According to optB88-vdW, a Zn substitutional on Si (next to 4 Co) in Co2 Ni1 Si6 (P-3m1, No. 164) (1-in-24 replacement) has a density of states within about 0.4 eV of the Fermi level of 0.294 states/eV per atom. According to PBE+D3(BJ), a sheet of Bi2Te3 (R-3m) (2 layers) has a theoretical band gap of 0.57 eV. Measurements on Bi2Te3 (rhombohedral tetradymite, R-3m) find a band gap of 0.14 eV (film, 10 layers, 300 K, ARPES). According to HSE06, the (010) surface of YScInN3 (Imm2) (7.1 Å film) has a theoretical smallest direct gap of 2.474 eV. At the PBEsol level, the (100) surface of BaPb (Cmcm) (10.6 Å film) shows a work function of 2.80 eV. At the PBE level, the (110) surface of Li3Sb (Fm-3m) (11.5 Å film) shows an ionization potential of 3.95 eV. In the lab, Li3Sb (α, Na3As type, P63/mmc) shows an ionisation energy of 3.9 eV (photoemissive threshold). At the PBEsol level, hcp nickel shows a lattice constant a of 2.447 Å, a lattice constant c of 4.014 Å, a density of 9.363 g/cm³, a mean distance to the nearest neighbour of 2.447 Å and a shortest distance between two atoms of 2.447 Å. In experiments on it, a = 2.495, c = 4.088 Å (α, hcp, 298 K). In experiments on Ni (Fm-3m), the density is 8.9 g/cm³ (fibre). At the SevenNet-l3i5 (machine-learned potential) level, the (11-20) facet of ordered ZnS0.5Se0.5 (R3m, No. 160) (3.9-Å-thick slab) shows a surface energy of 0.30 J/m2. According to PBE, a Sn substitutional on Bi in Bi2 Br1 La1 O4 (P4/mmm, No. 123) (25% Sn-doped) has a lattice constant a of 4.000 Å, a lattice constant c of 9.389 Å, a mean distance from the doped site to its 4 nearest neighbours of 2.176 Å and a change in volume per atom of -1.569 %.